r2SCAN run on AgCaBr4 in I4/mcm, #140 finished: mean atomic volume = 29 Å³/atom
r2SCAN run on Zn2Si2P3Sb in C2, #5, keeping the Zn2Si2P3As lattice finished: theoretical direct band gap = 0.990 eV
LDA run on IrCu4Ag2 in Imm2, #44 finished: density of states within about 0.2 eV of the Fermi energy = 0.557 states/eV per atom
r2SCAN run on GaIn5P6 in P3m1, #156, under biaxial strain of +2% in the (0001) plane, other dimensions fixed finished: E(ε) − E(0) = 9.582 meV per atom, average in-plane normal stress (+ tensile, − compressive) = 3.057 GPa
LDA run on Pd3Ir4V in I4/mmm, #139 (remark: doubtful: it includes the strain energy of another functional's geometry) finished: formation energy per atom = -0.1 eV per atom
r2SCAN run on AlB3As4 in R3m, #160, +3% axial strain along [1-100] at fixed cross-section finished: E(ε) − E(0) = 9.953 meV per atom, uniaxial normal stress (compression negative) = 6.553 GPa
HSE06 run on zinc-blende SrO in F-43m finished: mean atomic volume = 22 Å³/atom [experiment: SrO (Fm-3m): volume 17.01 Å³/atom (diffraction)]
PBEsol run on Al2TeO6 in P-31m, #162, (11-20) in-plane biaxial strain of -1.5% finished: mean atomic volume = 9 Å³/atom
HSE06 run on YIn2ScN4 in Pmm2, #25, keeping the ScGa2YN4 lattice finished: theoretical direct band gap = 3.190 eV
r2SCAN run on BiTi2Nb2Sb in I4mm, #107 finished: density of states within about 0.2 eV of the Fermi energy = 0.700 states/eV per atom
HSE06 run on SnZr4C2Se in P-6m2, #187, (0001) in-plane biaxial strain of -0.75% finished: density of states within about 0.2 eV of the Fermi energy = 0.312 states/eV per atom, E(ε) − E(0) = 1.806 meV per atom, average in-plane normal stress (+ tensile, − compressive) = -2.200 GPa
PBEsol run on Pt4ZrHfSc2La2 in C222, #21, +2.25% shear, axes [100] and [001] finished: density of states within about 0.2 eV of the Fermi energy = 0.802 states/eV per atom, E(ε) − E(0) = 1.764 meV per atom, shear component of the stress tensor = 1.112 GPa
optB86b-vdW run on PtMo3B4 in Pmmm, #47 (remark: doubtful: it includes the strain energy of another functional's geometry) finished: formation energy per atom = -0.4 eV per atom
HSE06+BSE run on VAgO3 in C2/m, #12, keeping the AgTaO3 lattice finished: E_b^exc of the direct-exciton ground state = 0.614 eV, lowest bright exciton energy = 2.424 eV
HSE06 run on CuRb2BrCl2I in Amm2, #38 (remark: not the ground state) finished: formation energy per atom = -1.4 eV per atom
GW (G0W0@r2SCAN) run on antifluorite ReK2Cl6, uniaxial strain ε = -1.5% along [001] (remark: not the ground state) finished: theoretical band gap = 3.7 eV
rVV10 run on C30H12O4 in P-1, #2, pressurized to 4 GPa finished: mean atomic volume = 8 Å³/atom [experiment: C30H12O4 (P-1) at ambient pressure: volume 9.88 Å³/atom (298 K, diffraction)]
LDA run on MgLaNi2In2 in P-3m1 finished: density of states within about 0.2 eV of the Fermi energy = 0.775 states/eV per atom
HSE06+D3(BJ) run on C28H22O2S4 in P21/c, #14, pressurized to 2 GPa finished: theoretical direct band gap = 1.902 eV, directionally averaged hole effective mass (harmonic mean) = 1.227 m_0
revTPSS run on Si2PN3 in P21, #4 finished: strong-absorption edge at α = 10 × 10⁴ cm⁻¹ = 2.836 eV, reflectance (589 nm) = 25.43 %, index of refraction at 589 nm = 3.034, k at 589 nm = 0.000, index of refraction at 193 nm = 2.480, k at 193 nm = 1.877
MACE-MPA-0 (machine-learned potential) run on CuCo2Zr3 in P4/mmm, #123 finished: bulk modulus B = 119 GPa
AM05 run on Al3WCo2 in P-4m2, #115 finished: density of states within about 0.2 eV of the Fermi energy = 0.940 states/eV per atom
revTPSS run on NbTaAl2O8 in Cm, #8, under biaxial strain of -3% in the (100) plane, other dimensions fixed finished: theoretical band gap = 4.0 eV
PBEsol run on Ir2Sc4Mg in R-3m, #166 (remark: without LO-TO splitting) finished: ω_max(Γ) = 308 cm^-1
PBEsol run on LuLiCl4 in I41/a, #88, (100) in-plane biaxial strain of -1.2% finished: conduction-band effective mass = 2.14 m_0
PBEsol run on MgZnSe2 in I-42d finished: mean atomic volume = 24 Å³/atom
PBEsol run on Cu3Co2W3 in P-62m, #189 finished: formation energy per atom = 0.3 eV per atom
HSE06 run on Co2YSi2 in I4/mmm, #139 finished: density of states within about 0.2 eV of the Fermi energy = 0.222 states/eV per atom
PBEsol run on Rh8HfAg3 in P3m1, #156 finished: lowest optical phonon frequency at Γ (imaginary shown as negative) = -66.30 cm^-1
MACE-MPA-0 (machine-learned potential) run on NbTaO4 in Pmn21, #31 (remark: without LO-TO splitting) finished: ω_max(Γ) = 624 cm^-1
LDA (VWN) run on Ni7Hf in P-6m2, #187 finished: density of states within about 0.2 eV of the Fermi energy = 1.782 states/eV per atom, spin polarization ratio near the Fermi energy = -20.18 %, highest spin moment of any atom = 0.176 μ_B
HSE03 run on Al2In2PAs3 in Cmm2, #35, (001) in-plane biaxial strain of +1.5% finished: theoretical direct band gap = 1.488 eV